First-principles data

Experiment gives AgAlS2 (I-42d) a band gap of 3.13 eV (chalcopyrite). r2SCAN with independent particles and HSE06's gap, where absorption reaches 1 per μm predicts that chalcopyrite silver aluminum sulfide (at the r²SCAN equilibrium geometry) has a calculated optical gap of 3.35 eV.
Experimentally, BaMoO4 (I41/a) has an optical gap of 4.3 eV (scheelite, powder, solid-state synthesis at 900 C, crystallite size 154 nm, UV-Vis absorption). r2SCAN with independent particles and HSE06's gap, where absorption reaches 1 per μm predicts that scheelite-type barium molybdate (at the r²SCAN equilibrium geometry) has a calculated optical gap of 5.69 eV.
r2SCAN+rVV10 with independent particles and HSE06's gap, where absorption reaches 1 per μm gives FePS3 (C2/m) (on the r2SCAN+rVV10 structure) (remark: by direct transitions alone, 0.06 eV above the indirect gap) a calculated optical gap of 2.71 eV.
r2SCAN with independent particles and HSE06's gap, where absorption reaches 1 per μm predicts that zircon-type yttrium arsenate (at the r²SCAN equilibrium geometry) has a calculated optical gap of 6.49 eV.
As measured, Ag2WO4 (Pnn2) has an optical gap of 3.22 eV (at an unstated temperature, on a commercial sample). r2SCAN with independent particles and HSE06's gap, where absorption reaches 1 per μm gives silver tungstate (Pnn2, orthorhombic) (at the r²SCAN equilibrium geometry) a calculated optical gap of 3.44 eV.
Measurements on ZnTe (F-43m) find a band gap of 2.3 eV (300 K). G0W0 and the Wannier-Mott model, for the lowest exciton, which may be dark or indirect gives sphalerite zinc telluride (structure relaxed with r2SCAN+rVV10) (remark: with the binding by the Wannier–Mott model) a calculated optical gap of 2.62 eV.
In experiments on CdIn2Te4 (I-4), the band gap is 1.27 eV (optical absorption). r2SCAN+rVV10 with independent particles and HSE06's gap, where absorption reaches 1 per μm gives defect chalcopyrite cadmium indium telluride (structure relaxed with r2SCAN+rVV10) a calculated optical gap of 1.72 eV.
r2SCAN with independent particles and HSE06's gap, where absorption reaches 1 per μm predicts that ZrLa<sub>2</sub>S<sub>5</sub> (Pnma, orthorhombic) (at the r²SCAN equilibrium geometry) has a calculated optical gap of 2.37 eV.
Experimentally, LuLa3Se6 (Pnnm) has a band gap of 1.26 eV (powder, diffuse reflectance). r2SCAN+rVV10 with independent particles and HSE06's gap, where absorption reaches 1 per μm gives LuLa<sub>3</sub>Se<sub>6</sub> (Pnnm, orthorhombic) (structure relaxed with r2SCAN+rVV10) a calculated optical gap of 1.73 eV.
Experimentally, NbS2Cl2 (C2/m) has a band gap of 1.89 eV (single crystal, 298 K, indirect, optical absorption). r2SCAN+rVV10 with independent particles and HSE06's gap, where absorption reaches 1 per μm gives NbS2Cl2 (C2/m) (on the r2SCAN+rVV10 structure) a calculated optical gap of 2.88 eV.
In experiments on Hg3AsS4Br (P63mc), the optical gap is 2.43 eV (taken as an indirect gap, at room temperature, from a Tauc plot of absorption, on a single crystal). r2SCAN with independent particles and HSE06's gap, where absorption reaches 1 per μm gives Hg<sub>3</sub>AsS<sub>4</sub>Br (P6<sub>3</sub>mc, hexagonal) (at the r²SCAN equilibrium geometry) (remark: by direct transitions alone, 0.25 eV above the indirect gap) a calculated optical gap of 2.62 eV.
r2SCAN with independent particles and HSE06's gap, where absorption reaches 1 per μm predicts that cristobalite-type boron phosphate (at the r²SCAN equilibrium geometry) (remark: by direct transitions alone, 0.97 eV above the indirect gap) has a calculated optical gap of 10.48 eV.
Experiment gives BiSeI (Pnma) a band gap of 1.32 eV (SbSI type). r2SCAN+rVV10 with independent particles and HSE06's gap, where absorption reaches 1 per μm gives bismuth selenoiodide (Pnma, orthorhombic) (structure relaxed with r2SCAN+rVV10) a calculated optical gap of 2.23 eV.
When ZnSnP2 (I-42d) is measured, the band gap is 1.45 eV (chalcopyrite). r2SCAN with independent particles and G0W0's gap, where absorption reaches 1 per μm predicts that chalcopyrite-type zinc tin phosphide (at the r²SCAN equilibrium geometry) has a calculated optical gap of 1.71 eV.
Experiment gives Hg3Tl2S4 (C2/c) an optical gap of 2.05 eV (at an unstated temperature). r2SCAN+rVV10 with independent particles and HSE06's gap, where absorption reaches 1 per μm predicts that Hg<sub>3</sub>Tl<sub>2</sub>S<sub>4</sub> (C2/c, monoclinic) (structure relaxed with r2SCAN+rVV10) (remark: by direct transitions alone, 0.14 eV above the indirect gap) has a calculated optical gap of 2.46 eV.
As measured, BeTe (F-43m) has a band gap of 2.8 eV (indirect). r2SCAN with independent particles and G0W0's gap, where absorption reaches 1 per μm gives BeTe (F-43m) (on the r2SCAN structure) (remark: by direct transitions alone, 1.82 eV above the indirect gap) a calculated optical gap of 5.07 eV.